Sc3Pd2Al4 (space group P-6, #174); rMS-RPBEl; electronic density of states near the Fermi level (within about 0.2 eV): 0.368 states/eV per atom
Y4AlBi5 (space group I4/m), on the lattice of Y4AlSb5; r2SCAN meta-GGA; electronic density of states near the Fermi level (within about 0.2 eV): 0.307 states/eV per atom
FePd (space group Pm-3m); WC (remark: not the ground state); electronic density of states near the Fermi level (within about 0.2 eV): 1.442 states/eV per atom; average Fermi velocity: 2.848 10⁵ m/s; spin polarisation near the Fermi level: -83.09 %; maximum spin magnetic moment on a single atom: 3.035 μB [experimental value: FePd (P4/mmm): ordered moment 3.01 μB (for Fe, extrapolated from room temperature to 0 K, by neutron diffraction)]
Ta2WGe2 (space group P4/mbm, #127), (001) in-plane biaxial strain of +1.5%; DFT (PBEsol); electronic density of states near the Fermi level (within about 0.2 eV): 0.579 states/eV per atom; strain energy per atom: 7.042 meV atom⁻¹; average in-plane stress (σxx + σyy)/2 (tensile > 0): 4.521 GPa
SmIr3B (space group Pm-3m, #221); r2SCAN meta-GGA; electronic density of states near the Fermi level (within about 0.2 eV): 1.670 states/eV per atom; spin polarisation near the Fermi level: 69.22 %; maximum spin magnetic moment on a single atom: 5.047 μB
Fe2Co3PtNi2 (space group Cmmm, #65); HSE06 hybrid DFT; electronic density of states near the Fermi level (within about 0.2 eV): 0.284 states/eV per atom; spin polarisation near the Fermi level: -34.75 %; maximum spin magnetic moment on a single atom: 3.343 μB
Sn2Si2CGe3 (space group Cmm2, #35), +3% shear, axes [001] and [010]; vdW-DF-C09; electronic density of states near the Fermi level (within about 0.2 eV): 0.150 states/eV per atom
TiZr3Rh4 (space group Pmmm, #47); WC; electronic density of states near the Fermi level (within about 0.2 eV): 0.927 states/eV per atom
Cu3Ga (space group Fm-3m); PBEsol+SOC; electronic density of states near the Fermi level (within about 0.2 eV): 0.268 states/eV per atom; average Fermi velocity: 11.68 10⁵ m/s
Ir7Hg (space group Fm-3m, #225), in the Ir7In lattice; r2SCAN meta-GGA (remark: doubtful); electronic density of states near the Fermi level (within about 0.2 eV): 0.958 states/eV per atom
CTe2 (space group Cmce, #64), under an applied pressure of 6 GPa; vdW-DF-C09; electronic density of states near the Fermi level (within about 0.2 eV): 0.273 states/eV per atom
Rb2KAs (space group P63/mmc), +1% biaxial strain in the (0001) plane, other dimensions held; DFT (PBEsol); electronic density of states near the Fermi level (within about 0.2 eV): 0.669 states/eV per atom; strain energy per atom: 0.749 meV atom⁻¹; average in-plane stress (σxx + σyy)/2 (tensile > 0): 0.320 GPa
1T-NbS2 (space group P-3m1, #164), under uniaxial strain of -1.5% in the [0001] direction, other dimensions fixed; HSE06+D3(BJ); electronic density of states near the Fermi level (within about 0.2 eV): 0.464 states/eV per atom; average Fermi velocity: 6.147 10⁵ m/s
Cd4SSe3 (space group P4/mmm, #123); DFT (PBEsol); electronic density of states near the Fermi level (within about 0.2 eV): 0.262 states/eV per atom
CeCoSi (space group P4/nmm); DFT (PBEsol) (remark: doubtful); electronic density of states near the Fermi level (within about 0.2 eV): 1.626 states/eV per atom
Mo2SnS6 (space group P-3m1, #164); DFT-LDA; electronic density of states near the Fermi level (within about 0.2 eV): 0.283 states/eV per atom